First-principles data

Calculations on La2SnAs (Cmcm) with r2SCAN+rVV10 yield a modulus of rigidity (G) of 35 GPa and a Young's modulus of 89 GPa.
Calculations on Tb2Ni2Zn intermetallic (#71) with r2SCAN yield a bulk modulus B of 95 GPa.
Calculations on HgCdOSe (#29) with HSEsol yield a computed Eg of 0.18 eV.
Calculations on KCu3O4 (Cmmm) with r2SCAN yield a net magnetic moment μ of 0.00 μB per atom.
Calculations on nickel boride (Ni2B) (#140) with derived from r2SCAN, and from the RPA on the lowest face (on RPBE's orbitals, with r2SCAN's relaxation) yield a Rice–Thomson ratio μb/γ (b = atomic spacing, γ = RPA surface energy) of 9.2.
Calculations on a (110)-oriented surface of Ni3Ga7 intermetallic (#229) (no spin) with r2SCAN yield an electron work function of 4.39 eV.
With r2SCAN+rVV10, we obtain for the (001) surface of BiS2 (C2/m) (remark: from the mean of two unlike faces) a semi-local DFT ionization potential (IP) of 5.06 eV and an electron affinity (semilocal DFT) of 3.80 eV.
Calculations on Pd4Cu5 intermetallic (#71) with r2SCAN yield a modulus of rigidity (G) of 55 GPa and a Young's modulus of 149 GPa.
With r2SCAN, we obtain for manganese platinum germanide (Mn2Pt5Ge) (#65) an average energy of a set of vacancies of 0.98 eV.
With r2SCAN, we obtain for a (011)-oriented surface of strontium zirconium nitride (Sr4ZrN4) (#2) an ionization energy of 1.92 eV.
Calculations on B1 MnO with r2SCAN+U yield a bulk modulus B of 161 GPa. As measured, it has a bulk modulus of 149 GPa (300 K, adiabatic, isotropic average).
Calculations on indium tin sulfide (In4SnS8) (#160) with HSE06 yield a computed Eg of 1.32 eV. Experiment gives In4SnS8 (Fd-3m) a band gap of 2.0 eV (approximate).
With the study of a defect (r2SCAN, against HSE06's band edges, with one trapped carrier's self-interaction removed), we obtain for Va_Ca in calcium hafnium oxide (Ca6HfO8) (#225) a defect formation energy at mid-gap under the most favorable growth conditions of 0.54 eV.
Calculations on barium thorium sulfide (Ba2ThS6) (#137) with r2SCAN yield a D_calc of 4.71 g/cm3, an energy relative to the most stable decomposition products of -9 meV atom⁻¹ and an atomisation energy per atom of 5.01 eV/atom.
With r2SCAN, we obtain for a (211)-oriented surface of tantalum niobium germanide (Ta4NbGe3) (#140) a surface formation energy of 2.27 J m⁻².
With the study of a defect (r2SCAN, against HSE06's band edges), we obtain for Al_i in triclinic CaSi2O5 a defect formation energy at mid-gap under the most favorable growth conditions of 4.23 eV and an interstitial formation energy at mid-gap (elemental reference) of 2.48 eV.
Calculations on Va_N^0 in Ti5Al2CN2 (#160) with r2SCAN yield a change in net magnetic moment per vacancy of 0.00 Bohr magnetons.
Calculations on titanium platinum carbide (Ti3PtC) (#167) with r2SCAN, harmonic yield a lowest Γ-point optical phonon frequency (r2SCAN, negative if imaginary) of 18 cm^-1, a highest Γ-point phonon frequency without LO-TO splitting (r2SCAN) of 639 cm^-1, a minimum r2SCAN phonon frequency at cell-doubling zone-boundary points (negative if imaginary) of 78 cm^-1, a largest imaginary phonon frequency (r2SCAN, given as negative, 0 if none) of 0 cm^-1, a maximum phonon wavenumber at the r2SCAN level of 649 cm^-1 and an avg. phonon freq. (DFT, r2SCAN) of 286 cm^-1.
With HSE06+D3, we obtain for Cd2Sn2As3P (#5) a computed direct gap Eg^dir of 0.66 eV, a computed fundamental gap including spin–orbit effects of 0.60 eV, a D_calc of 5.64 g/cm3 and an energy relative to the most stable decomposition products of 2 meV atom⁻¹.
Calculations on SrCaSn intermetallic (#62) with HSE06 yield a computed direct gap Eg^dir of 0.64 eV and a computed fundamental gap including spin–orbit effects of 0.60 eV.
Calculations on Zn2SiO4 (#122) with r2SCANh yield an average volume per atom of 11.2 Å3/atom. As measured, Zn2SiO4 (R-3) has a volume of 12.52 Å³/atom (diffraction).
With r2SCAN, we obtain for the (11-26) surface of SrTiO3 (R-3) a surface formation energy of 0.80 J m⁻².
With r2SCAN+rVV10, we obtain for LiBaPb11 (C2/m) (no spin) an average volume per atom of 31.1 Å3/atom.
Calculations on a (01-15)-oriented surface of potassium manganese oxide (K3Mn2O8) (#166) with r2SCAN yield an electron work function of 5.15 eV.